Computed values

ZrWN [Cm] (on the lattice of TiWN) was studied in vdW-DF-C09, where its computed band gap equals 0.00 eV.
Within HSE06@PBE, Sn<sub>2</sub>ZrHfO<sub>6</sub> [P4/mmm, #123] is found to have a computed band gap of 2.77 eV.
Within PET-OMat-S (machine-learned potential), GeSi2P4 [P21/m] (-2.4% biaxial strain in the (100) plane) is found to have an energy relative to the unstrained cell of 8.069 meV/atom and a mean in-plane stress, positive in tension of -2.263 GPa.
TaMo<sub>3</sub>S<sub>4</sub>Se<sub>4</sub> [P3m1, #156] (-1% biaxial strain in the (0001) plane) was studied in rev-vdW-DF2, where its volume equals 19.2 Å³ per atom.
LaRhAs [I4<sub>1</sub>md, #109] (+1.5% uniaxial strain along [110]) was studied in DFT (r2SCAN), where its mean transverse strain equals -0.479 %.
AgErNi4 [F-43m] was studied in DFT (r2SCAN), where its volume equals 13.7 Å³ per atom.
When unstrained Se (P3121) is measured, the volume is 26.10 Å³/atom (diffraction). Se [P3<sub>1</sub>21, #152] (-3% biaxial strain in the (0001) plane) was studied in r2SCAN+rVV10, where its volume equals 25.7 Å³ per atom.
GeSi<sub>5</sub> [P-3m1, #164] was studied in DFT (PBE), where its computed smallest direct gap equals 0.800 eV.